We ran r²SCAN on PbHfO3 in Pbam and found that its energy above competing phases is 19 meV/atom.
When Li2TaVO6 in R3 is calculated with r²SCAN, the electronic permittivity by r2SCAN is 5.33.
When KCuH2 in I4/mcm is calculated with r2SCAN+rVV10, the volume is 15.1 Å³ per atom.
When K2CuAuI4 in Fmm2 is calculated with r2SCAN+rVV10, the formation energy is -0.85 eV per atom.
When KAsF6 in P312 is calculated with r2SCAN+rVV10, the lowest optical vibration at Γ is -24 cm⁻¹ and the highest vibration at Γ, with the longitudinal shift is 744 cm⁻¹.
We ran HSE06 on ZrCuSiAs-type LaZnAsO in P4/nmm and found that its theoretical least direct gap is 1.31 eV. Experimentally, it has a band gap of 1.5 eV (tetragonal ZrCuSiAs-type, quoted from earlier work).
When CaPbO3 in C2/m is calculated with r²SCAN, the volume is 15.7 Å³ per atom.
When Pd5Hg3 in Cmmm is calculated with r2SCAN+rVV10, the net magnetic moment is 0.00 μB per atom.